DFT results

[r2SCAN meta-GGA] FeP4 (space group C2221): V/N = 14.1 A^3/atom [lab value: volume 14.13 Å³/atom (diffraction)]
[mTASK] magnesium dicarbide (MgC2) (space group P4_2/mnm, No. 136), Ta_Mg defect, 1 in 16: calculated widest band gap in the vicinity of the Fermi level = 2.072 eV, calculated energy gap between occupied and unoccupied states = 0.772 eV
[r2SCAN+SOC] YAu intermetallic (space group Cmcm, No. 63), (100) face, 9.2 Å film: electronic density of states near the Fermi level (within about 0.2 eV) = 0.655 states/eV per atom
[r2SCAN meta-GGA] cadmium tin diarsenide (CdSnAs2) (space group P-4m2, No. 115), neutral Va_As defect, 32-atom cell, from the pure elements (remark: doubtful): formation enthalpy = 1.49 eV
[HSE06 hybrid DFT] Zr4Pd4SnGeSi2 (space group Pm, No. 6): effective mass of electrons = 0.55 m_0
[WC] PtCu3Al intermetallic (space group R3m, No. 160), neutral Va_Cu defect (next to 3 Al and 9 Cu), 35-atom cell: electronic density of states near the Fermi level (within about 0.4 eV) = 0.400 states/eV per atom
[r2SCAN meta-GGA] Sc3Rh2 intermetallic, (0001)-oriented slab, about 11 Å thick, with Zr for the outermost Sc: electronic density of states near the Fermi level (within about 0.2 eV) = 0.709 states/eV per atom
[DFT-LDA] HgC4N2H4Br2 (space group C2/m), neutral C vacancy, 26-atom cell (remark: doubtful: the cell's symmetry or starting geometry may have kept it from a lower structure): net magnetic moment of the simulation cell (spin only) = 2 Bohr magnetons
[HSE06 hybrid DFT] Mg3Au2In (space group P4/mmm), (101) surface, 12.5 Å film: calculated E_gap = 0.00 eV
[DFT-LDA] cobalt indium selenide (Co4InSe8) (space group F-43m, No. 216), neutral Va_Co defect, 26-atom cell: electronic density of states near the Fermi level (within about 0.4 eV) = 0.706 states/eV per atom
[DFT-LDA] D019 Ti3In (space group P63/mmc), Nb substituting for In, 1 in 6 (remark: doubtful: it includes the strain energy of another functional's geometry): ΔE_sub = 1.36 eV
[MACE-MPA-0 (machine-learned potential)] potassium sodium indium phosphide (K2NaInP2) (space group C2/c, No. 15), Se_P defect, 1 in 8: ΔE_sub = -1.29 eV
[HSE06 hybrid DFT] lanthanum platinum germanide (La3Pt4Ge2) (space group C2/m, No. 12), (110) face, 8.0 Å film: electronic density of states near the Fermi level (within about 0.2 eV) = 0.496 states/eV per atom
[HSE06 hybrid DFT] scandium rhodium carbide (ScRh3C) (space group Pm-3m, No. 221), neutral O_i defect, 35-atom cell: calculated energy gap between occupied and unoccupied states = 0.000 eV
[MACE-MPA-0 (machine-learned potential)] silver chromium telluride (AgCrTe2) (space group R-3m, No. 166): lowest optical-branch frequency at the BZ center (negative for an imaginary mode) = 46.35 cm^-1
[r2SCAN meta-GGA] MgGa2GeO6 (space group C2/c): calculated E_gap = 2.97 eV
[HLE17] theta-aluminum(III) oxide, H_O defect (site 2 of 3), 1 in 36 (remark: doubtful: a missing or small moment may come from starting with too little spin, or none): calculated widest band gap in the vicinity of the Fermi level = 5.013 eV, calculated energy gap between occupied and unoccupied states = 0.000 eV [lab value: undoped Al2O3 (θ, C2/m): band gap 7.4 eV]
[HSE06 hybrid DFT] Ti5Ru8Al3 intermetallic (space group P2/m, No. 10), neutral Va_Ru defect (next to 6 Ru and 8 Ti), 32-atom cell, from the pure elements (remark: doubtful: it includes the strain energy of another functional's geometry): formation enthalpy = 3.78 eV
[DFT (PBEsol)] iridium cobalt lead oxide (IrCoPbO6) (space group P312, No. 149), neutral O_i defect, 27-atom cell (remark: doubtful: the cells may be in different spin or electronic states, so their differences needn't come from the stated change): net magnetic moment of the simulation cell (spin only) = 1.089 Bohr magnetons
[r2SCAN meta-GGA] Pd2AuSn4 intermetallic (space group C2/m, No. 12), (110) face, 7.5 Å film: workfunction = 4.36 eV
[r2SCAN meta-GGA] MnFe2Ga intermetallic (space group Immm, No. 71): electronic density of states near the Fermi level (within about 0.2 eV) = 0.639 states/eV per atom, mean Fermi speed = 3.555 10⁵ m/s, spin polarisation in the vicinity of the Fermi level = -45.86 %, highest spin magnetic moment among all atomic sites = 3.384 Bohr magnetons
[HSE06 hybrid DFT] cadmium zinc sulfide (CdZnS2) (space group Pna2_1, No. 33), (110) face, 10.3 Å film: specific surface energy = 0.66 J m⁻²
[HSE06 hybrid DFT] Ta2AuAl intermetallic (space group I4/mmm, No. 139), (100) face, 7.8 Å film: workfunction = 4.12 eV
[HSE06 hybrid DFT] Ca2Pd2Al4SiGe (space group Amm2, No. 38): V/N = 18.8 A^3/atom
[HSE06 hybrid DFT] Au4Cu intermetallic (space group I4/mmm, No. 139), Pd_Au defect (next to 8 Au and 4 Cu), 1 in 20 (remark: doubtful: it includes the strain energy of another functional's geometry): ΔE_sub = -0.49 eV
[r2SCAN meta-GGA] CaPd6In6 intermetallic (space group C2/m, No. 12), neutral Va_Pd defect (site 1 of 2), 26-atom cell: mean radial displacement of the defect's first coordination shell (positive outward) = -0.046 Å, max. displacement of host atoms = 0.091 Å
[HSEsol] La7Ir3 intermetallic (space group P6_3mc, No. 186), neutral Ir_La defect (site 3 of 3), 40-atom cell: electronic density of states near the Fermi level (within about 0.4 eV) = 0.795 states/eV per atom
[HISS] cesium vanadium molybdenum oxide (CsVMo2O8) (space group P-3m1, No. 164), (10-10) face, 14.7 Å film: ionization energy = 6.32 eV
[DFT (PBEsol)] hafnium nickel germanide (Hf3NiGe2) (space group Pnma, No. 62), (100) face, 5.3 Å film: specific surface energy = 2.05 J m⁻²
[BEEF-vdW] TiPd2 intermetallic (space group I4/mmm, No. 139), (001) face, 8.6 Å film: electronic density of states near the Fermi level (within about 0.2 eV) = 0.971 states/eV per atom
[r2SCAN meta-GGA] Na2HOBr (space group P21/m), (010) surface, 3.7 Å film (remark: doubtful: this method may have relaxed the cell to another structure than the given one): ionization energy = 6.07 eV
[DFT (PBEsol)] Nb6FeRh (space group Pm-3): electronic density of states near the Fermi level (within about 0.4 eV) = 0.868 states/eV per atom